Computed values

Calculations on Cu2IrGa (space group Fm-3m) (at 10 GPa) with DFT-PBEsol yield a mean density of states in a window of roughly ±0.2 eV centred on E_F of 0.428 states/eV per atom and a Fermi-surface average of v_F of 7.051 10⁵ m/s. With DFT-r2SCAN, we obtain for CsCl-type RuHf a mean density of states in a window of roughly ±0.2 eV centred on E_F of 0.175 states/eV per atom and a Fermi-surface average of v_F of 6.980 10⁵ m/s. With PBEsol+SOC, we obtain for TaP (tantalum phosphide) (space group Fm-3m) a mean density of states in a window of roughly ±0.2 eV centred on E_F of 0.693 states/eV per atom. As measured, AlCo2Ti (Fm-3m) has an ordered moment of 0.35 μB (for Co). Calculations on AlCo2Ti (space group P4/mmm) with DFT-PBEsol yield a mean density of states in a window of roughly ±0.2 eV centred on E_F of 0.677 states/eV per atom, a Fermi-surface average of v_F of 2.789 10⁵ m/s, a spin polarization near the Fermi level of 17.85 % and a largest local spin magnetic moment μ_spin of 0.368 μ_B. With SCAN, we obtain for AlTiHf3Si3 (space group Pm) a mean density of states in a window of roughly ±0.2 eV centred on E_F of 0.402 states/eV per atom. Calculations on InBAsBi (space group R3m) (on the lattice of InBAsSb) with PBE+D3(BJ) (remark: doubtful) yield a mean density of states in a window of roughly ±0.2 eV centred on E_F of 0.052 states/eV per atom. With DFT-PBE, we obtain for PbSi3Ge4 (space group P3m1) a mean density of states in a window of roughly ±0.2 eV centred on E_F of 0.150 states/eV per atom. Calculations on MgCAg3 (space group Pm-3m) with DFT-PBE yield a mean density of states in a window of roughly ±0.2 eV centred on E_F of 0.170 states/eV per atom.